Crystal, Symmetry, System, Functional, Remark, Result, observed
Ag4Cu, P4/mmm, -, EAM (force field), -, mean atomic volume 16.0 Å³/atom, -
Eu2H3Br, P-3m1, "(11-20) surface, 7.9 Å film", PBEsol, -, maximum site-projected spin moment 6.660 μ_B, -
LiIrSn4, Fmmm, "Au substituting for Li, 1 in 4", r2SCAN+SOC, doubtful: it includes the strain energy of another functional's geometry, substitution energy 1.37 eV, -
Sc3Pd2Al3Si, "P-62m, No. 189", -, PBEsol, -, density of states within about 0.2 eV of the Fermi energy 0.430 states/eV per atom; G_Hill 59.19 GPa; Hill Young's modulus E_H 150.7 GPa; elastic stiffness c11 195.7 GPa; elastic stiffness c12 68.60 GPa; elastic stiffness c13 80.99 GPa, -
ordered Bi2Se0.5Te2.5, "Imm2, No. 44", -, SevenNet-0 (machine-learned potential), -, mean atomic volume 33.6 Å³/atom, -
La2Pd4Sb3As, "P-4m2, No. 115", "neutral palladium vacancy defect (site 2 of 3), pure-element reservoirs, 30-atom supercell", MACE-MPA-0 (machine-learned potential), -, defect formation enthalpy ΔH_f 1.13 eV, -
Ti2PdNi2, "P4/mbm, No. 127", -, PBEsol, -, calculated band gap 0.00 eV, -
RbK2Cl3 (010), "Immm, No. 71", 12.7 Å thin film, r2SCAN, -, electron affinity 0.79 eV, -
ecandrewsite (ZnTiO3), -, -, SevenNet-l3i5 (machine-learned potential), -, formation energy from the elements -2.38 eV/atom, formation enthalpy -309.1 kcal/mol (298 K)
Mg3HgZn2Te6, P3m1, -, N12, -, calculated largest E_g near the Fermi energy 0.747 eV; calculated HOMO-LUMO energy gap ΔE_HL 0.747 eV, -
Cs2IrPdO6, P-3m1, "neutral Cs interstitial, 30-atom cell", HSE12s, not the ground state, total magnetic moment per cell 8 μ_B; maximum site-projected spin moment 1.446 μ_B, -
CoNi4Si10, "C2/m, No. 12", "antimony-on-silicon substitution (site 1 of 5), 1 out of 30", PET-OMat-S (machine-learned potential), -, substitution energy 1.73 eV, -
Ga4BAs4Sb, R3m, "(11-20) surface, 7.9 Å film", r2SCAN, -, electron affinity 4.06 eV, -
Cs2RuCl2Br4, I4/mmm, -, r2SCAN, -, maximum site-projected spin moment 1.484 μ_B, -
Sc3Ru2Ni, "P4/mmm, No. 123", -, HSE06, -, mean atomic volume 16.1 Å³/atom, -
AuCu3-type UIr3, -, -, PET-MAD-S 1.6 (machine-learned potential), -, mean atomic volume 16.4 Å³/atom, volume 16.45 Å³/atom (diffraction)
La2AuAl6Ge4, "R-3m, No. 166", "neutral aluminum-on-germanium antisite (site 1 of 2), pure-element reservoirs, 52-atom supercell", PBEsol, -, defect formation enthalpy ΔH_f 1.05 eV, -
Ta2Ir2AlSb, "Fdd2, No. 43", "neutral tantalum-on-aluminum antisite, supercell of 24 atoms", r2SCAN, -, average outward relaxation of the first-neighbor shell around the defect 0.002 angstrom; largest displacement of a host atom 0.047 angstrom, -
Sr2AgGa3, Fmmm, "Al substituting for Ga (site 1 of 2), 1 in 18", HSE06, -, density of states within about 0.4 eV of the Fermi energy 0.476 states/eV per atom, -
Cs2AsBr5, "I4mm, No. 107", -, DD-r2SCANH, -, calculated largest E_g near the Fermi energy 4.710 eV; calculated HOMO-LUMO energy gap ΔE_HL 4.710 eV, -
Sc5InAl2, "I4/mcm, No. 140", "neutral scandium vacancy defect (12-fold site), supercell of 32 atoms", r2SCAN+SOC, -, density of states within about 0.4 eV of the Fermi energy 0.970 states/eV per atom, -
H6AlO4I, C2/c, "Ge substituting for Al, 1 in 4", PBEsol, -, total magnetic moment per cell 1 μ_B; maximum site-projected spin moment 0.252 μ_B, -
Cs2YbBr4, "I4/mmm, No. 139", -, mTASK, -, electron band mass 0.59 m_e, -
Mg5ZnS5Se, "R3, No. 146", -, MACE-MPA-0 (machine-learned potential), -, formation energy from the elements -1.29 eV/atom, -
Sn4GeSi7, "P1, No. 1", "bismuth-on-tin substitution (site 2 of 4), 1 out of 12", HSE06, -, substitution energy 0.95 eV, -
ordered CdS0.5Se0.5, "Pmm2, No. 25", "gallium-on-cadmium substitution (site 5 of 6), 1 out of 16", r2SCAN-L, doubtful: it includes the strain energy of another functional's geometry, substitution energy 0.93 eV, -
Mg4AuCu, "I422, No. 97", "neutral magnesium-on-copper antisite, pure-element reservoirs, 48-atom supercell", HSE06, doubtful: it includes the strain energy of another functional's geometry, defect formation enthalpy ΔH_f 0.76 eV, -
Hf2TiCrN4 (100), "I-4m2, No. 119", 10.9 Å thin film, r2SCAN+rVV10, -, density of states within about 0.2 eV of the Fermi energy 0.284 states/eV per atom; spin polarization near E_F -2.89 %; maximum site-projected spin moment 3.082 μ_B, -
Ru7B3, P63mc, "Pt substituting for Ru (site 1 of 3), 1 in 28", r2SCAN, -, substitution energy 0.23 eV, -
CsY2TlSe4, "P-6m2, No. 187", -, HSE06, -, calculated minimum vertical band gap 3.045 eV, -
LaZnRhGe2, "I-4m2, No. 119", -, PBEsol, -, lowest zone-center optical phonon frequency (negative if imaginary) 58.91 cm⁻¹, -
CaGa2SiN4, "I-42m, No. 121", "neutral interstitial nitrogen, supercell of 32 atoms", r2SCAN+rVV10, -, total magnetic moment per cell 1 μ_B; maximum site-projected spin moment 0.355 μ_B, -